Calculated properties

Crystal & Space group & System & Method & Remark & Result & expt. \\
\hline
GaSe & P-6m2 & sheet, 4 layers & HSE06@PBE & - & calculated band gap 1.8 eV & GaSe (monolayer, P-6m2): band gap = 3.5 eV (monolayer, film, scanning tunnelling spectroscopy) \\
Mg5Au & R32 & (10-10) surface, 6.2 Å film & DFT (PBE) & - & mean distance to the nearest neighbour 2.775 Å; distance between the film's outermost nuclei 5.321 Å; shortest distance between two atoms 2.646 Å & - \\
ordered Ga₀.₅Al₀.₅N(11-20) surface & P3m1, no. 156 & thickness t = 4.7 Å & HSE06@PBE & - & electron affinity 3.5 eV & - \\
GaInO₃ (gallium indium oxide) & Cm, no. 8 & - & DFT (PBEsol) & - & calculated band gap 1.4 eV & GaInO3 (β-Ga2O3 type, C2/m): band gap = 3.3 eV (approximate) \\
CoSn2 & I4/mcm & - & PET-OMat-S (machine-learned potential) & - & volume 19 Å³/atom & volume = 18.42 Å³/atom (diffraction) \\
Hg₂In₃GaSe₈ (mercury indium gallium selenide) & C2, no. 5 & - & DFT (PBEsol) & - & formation energy -0.4 eV/atom & - \\
Ga₂Al₂SnO₈ (gallium aluminum tin oxide) & C2/m, no. 12 & neutral V_O (site 3 of 4), 39 atoms per supercell & r2SCAN meta-GGA & - & largest shift of a host atom 0.171 Å & - \\
GaAl3N4 & Pmn21 & - & DFT (PBEsol) & - & volume 11 Å³/atom & - \\
Mn₃O₄ (manganese oxide) & I4₁/amd, no. 141 & Fe_Mn (site 1 of 2), sublattice concentration 1/12 & r2SCAN+rVV10 & doubtful: it includes the strain energy of another functional's geometry & substitution energy 1.1 eV & - \\
HfTi₂N₃ (hafnium titanium nitride) & P-3m1, no. 164 & Se_N (next to 3 Hf and 3 Ti), 8.33% Se doping & DFT (PBEsol) & - & density of states within about 0.4 eV of the Fermi level 0.409 states/eV per atom & - \\
VSe₂ (vanadium selenide) & P-3m1, no. 164 & sheet, number of layers: 1 & DFT-LDA & not the ground state & work function 5.3 eV & VSe2 (P-3m1): work function = 5 eV (film, 1 layer, 300 K, synchrotron photoemission) \\
NiSi2 & Fm-3m & Zn substituting for Ni, 12.5% Zn & DFT (PBE) & - & lattice constant a 5.507 Å; mean distance from the doped site to its 8 nearest neighbours 2.476 Å; change in volume per atom 3.573 % & - \\